{"compound": "monoclinic PbSnO₃", "space_group": "C2/m", "method": "MVS", "theoretical bandgap energy [eV]": 2.29, "measured": "PbSnO3 (Fd-3m): band gap 2.8 eV (powder, UV-vis diffuse reflectance)"}
{"compound": "orthorhombic ordered Ge₀.₂₅Si₀.₇₅", "space_group": "Pmmn", "system": "+3% biaxial strain parallel to (001), zero out-of-plane strain", "method": "HSE", "theoretical bandgap energy [eV]": 0.90}
{"compound": "cubic TiGe", "space_group": "P2₁3", "method": "HSE12", "theoretical bandgap energy [eV]": 0.00}
{"compound": "BaLuTe2", "space_group": "P4/mmm", "method": "r²SCAN", "theoretical bandgap energy [eV]": 0.00}
{"compound": "Ba3SrAg4Se6", "space_group": "Cm", "system": "-1.5% biaxial strain in the (100) plane, other dimensions held", "method": "HSE", "theoretical bandgap energy [eV]": 2.03}
{"compound": "monoclinic InGa₂BP₄", "space_group": "Pm", "system": "lattice fixed to that of InGa₂BAs₄", "method": "HSE", "theoretical bandgap energy [eV]": 0.91}
{"compound": "rhombohedral CaLaNS", "space_group": "R3m", "method": "MGGAC", "theoretical bandgap energy [eV]": 2.46}
{"compound": "Li3Sc3Ag3Al2Ga", "space_group": "Imm2", "system": "+1% biaxial strain in the (001) plane, other dimensions held", "method": "r2SCAN+D3(BJ)-ATM", "theoretical bandgap energy [eV]": 0.00}
{"compound": "Na2PtIBr5", "space_group": "P1", "method": "HSE06+D3(BJ)", "theoretical bandgap energy [eV]": 2.29}
{"compound": "tetragonal ScCuMnGe₂", "space_group": "I4̄m2", "system": "lattice fixed to that of YCuMnGe₂", "method": "PBEsol+SOC", "theoretical bandgap energy [eV]": 0.00}
{"compound": "tetragonal Ca₂PdH₄", "space_group": "I4/mmm", "method": "WC", "theoretical bandgap energy [eV]": 0.37}
{"compound": "rhombohedral Be₃Zn₂S₃Se₂", "space_group": "R3m", "method": "HSE", "theoretical bandgap energy [eV]": 2.88}
{"compound": "hexagonal VMo₃N₄", "space_group": "P6̄m2", "method": "HSE", "theoretical bandgap energy [eV]": 0.00}
{"compound": "monoclinic SiO₂", "space_group": "P2₁/c", "system": "+1.5% (100) biaxial strain", "method": "r²SCAN", "theoretical bandgap energy [eV]": 6.26, "measured": "unstrained SiO2 (phase not stated): band gap 9.0 eV (indirect)"}
{"compound": "rhombohedral In₂O₃", "space_group": "R3m", "method": "PBEsol+D3(BJ)", "theoretical bandgap energy [eV]": 0.55, "measured": "In2O3 (cubic, Ia-3): band gap 2.8 eV (direct)"}
{"compound": "tetragonal In₂Ga₂BAs₅", "space_group": "I4̄m2", "method": "GAM", "theoretical bandgap energy [eV]": 0.00}
{"compound": "rhombohedral SnS₂", "space_group": "R3̄m", "system": "under uniaxial strain of +4.5% in the [11̄00] direction, other dimensions fixed", "method": "rVV10", "theoretical bandgap energy [eV]": 0.75, "measured": "SnS2 (P-3m1): band gap 2.1 eV (n-type)"}
{"compound": "orthorhombic ordered YSi₀.₅Ge₀.₅", "space_group": "Amm2", "method": "HSE", "theoretical bandgap energy [eV]": 0.00}
{"compound": "orthorhombic HfPbGe₂O₈", "space_group": "Pmmm", "system": "lattice fixed to that of HfSnGe₂O₈", "method": "DD-RSH-CAM", "theoretical bandgap energy [eV]": 3.82}
{"compound": "NaCO3", "space_group": "R-3c", "method": "LAK", "theoretical bandgap energy [eV]": 0.00}
{"compound": "tetragonal Ti₈Mo₂NiPt", "space_group": "I4/mmm", "system": "+1.5% (100) biaxial strain", "method": "r²SCAN", "theoretical bandgap energy [eV]": 0.00}
{"compound": "trigonal Hf₂TiSe₄Te₂", "space_group": "P3m1", "method": "PBEsol+SOC", "theoretical bandgap energy [eV]": 0.00}
{"compound": "monoclinic LuNbO₄", "space_group": "P2₁/c", "method": "RS-DDH", "theoretical bandgap energy [eV]": 3.90}
{"compound": "hexagonal GaAl₂N₃", "space_group": "P6₃mc", "system": "at 4 GPa", "method": "M06-SX", "theoretical bandgap energy [eV]": 5.17, "measured": "GaAl2N3 (alloy, P63mc): band gap 4.87 eV (film, optical transmittance and reflectance)"}